Simulation summary

Ti$_{2}$WMoS$_{8}$ (P3m1) by PBE+D3(BJ) -> lattice constant a 3.217 Å, lattice constant c 23.80 Å
InAlPSb (R3m), Sn substituting for Sb, 1 in 7 by r2SCAN meta-GGA -> lattice constant a 4.256 Å, lattice constant c 21.02 Å, mean distance from the doped site to its 4 nearest neighbours 2.661 Å, change in volume per atom 0.036 %
Pb$_{2}$SnSeTe$_{2}$ (Cm) by r2SCAN meta-GGA -> lattice constant a 23.42 Å, lattice constant b 4.495 Å, lattice constant c 7.892 Å, density 7.353 g/cm³, mean distance to the nearest neighbour 3.033 Å, β of the conventional cell 109.4 °
Si2CGe (R3m), B substituting for C, 1 in 7 by GGA-PBE -> lattice constant a 3.451 Å, lattice constant c 18.13 Å, mean distance from the doped site to its 4 nearest neighbours 2.073 Å, change in volume per atom 1.986 %
chalcopyrite CuGaSe$_{2}$ (I-42d), Al on the Ga site (AlGa), 1 of 8 replaced by GGA-PBE -> lattice constant a 5.687 Å, lattice constant c 11.26 Å, mean distance from the doped site to its 4 nearest neighbours 2.439 Å, change in volume per atom -0.320 %
SnGeTe$_{2}$ (R3m) by GGA-PBEsol -> lattice constant a 4.296 Å, lattice constant c 43.03 Å
TiNbCo$_{4}$ (F-43m) by GGA-PBEsol -> lattice constant a 6.590 Å
Au$_{3}$NbSe$_{3}$S (R3m), W on the Nb site (WNb), 1 of 4 replaced by GGA-PBE -> lattice constant a 8.520 Å, lattice constant c 10.78 Å, mean distance from the doped site to its 4 nearest neighbours 2.427 Å, change in volume per atom 0.439 %
YSc$_{3}$AlN$_{5}$ (Imm2) by GGA-PBEsol -> lattice constant a 3.159 Å, lattice constant b 4.545 Å, lattice constant c 15.83 Å
anti-ThCr2Si2-type La$_{2}$BiO$_{2}$ by GGA-PBEsol -> lattice constant a 4.031 Å, lattice constant c 14.05 Å, density 7.549 g/cm³, mean distance to the nearest neighbour 2.613 Å, shortest distance between two atoms 2.350 Å [measured: a = 4.084 Å (powder)]
VHf$_{2}$NbC$_{4}$ (Pmmm), N on the C site ($\mathrm{N_{C}}$) (next to 4 Hf and 2 V), 25% N-doped by r2SCAN meta-GGA -> lattice constant a 3.149 Å, lattice constant b 4.508 Å, lattice constant c 6.287 Å, mean distance from the doped site to its 6 nearest neighbours 2.221 Å, change in volume per atom -1.432 %
SnPb$_{3}$TeSe$_{3}$ (Cm), Bi on the Te site (BiTe), 1 of 4 replaced by GGA-PBE -> lattice constant a 9.112 Å, lattice constant b 8.949 Å, lattice constant c 6.217 Å, mean distance from the doped site to its 6 nearest neighbours 3.180 Å, change in volume per atom 0.657 %